PET-OMat-S (machine-learned potential) gives TiMoN2 (space group P-6m2) an incompressibility of 293 GPa.
DFT (PBEsol) gives titanium orthosilicate (TiSiO4) (space group C2) an incompressibility of 13 GPa.
PET-OMat-S (machine-learned potential) predicts that NiCo2Ta3Si3 (space group P3m1) has an incompressibility of 175 GPa.
MACE-MPA-0 (machine-learned potential) gives SnRuBa2O6 (space group P4/mmm) an incompressibility of 142 GPa.
Measurements on ZrN (Fm-3m) find a bulk modulus of 216 GPa (single crystal, from measured single-crystal elastic constants). r2SCAN meta-GGA gives rock-salt zirconium nitride (space group Fm-3m) an incompressibility of 264 GPa.
MACE-MPA-0 (machine-learned potential) predicts that Sn2CuPd (space group Pnnm) has an incompressibility of 84 GPa.
In the lab, unstrained SnSe (GeS-type orthorhombic (Phase I), Pnma) shows a bulk modulus of 39.8 GPa (powder, 300 K, EOS fit to synchrotron XRD P-V data). DFT (PBE) gives tin selenide (SnSe) (space group Fm-3m) (same cell size and shape as GeSe) an incompressibility of 108 GPa.
PET-OMat-S (machine-learned potential) gives ZnCdSiTe4 (space group Aem2) an incompressibility of 25 GPa.
GFN1-xTB (tight binding) predicts that ordered In0.6Ga0.4P (space group R3m) has an incompressibility of 70 GPa.
PET-MAD-S 1.6 (machine-learned potential) predicts that InBPSb (space group Pmm2) has an incompressibility of 67 GPa.
PET-OMat-S (machine-learned potential) predicts that PtGa2 (space group Fm-3m) (on the lattice of PtSn2) has an incompressibility of 15 GPa.
DFT (PBEsol) predicts that PVO4 (space group Cmmm) (remark: not the ground state) has an incompressibility of 264 GPa.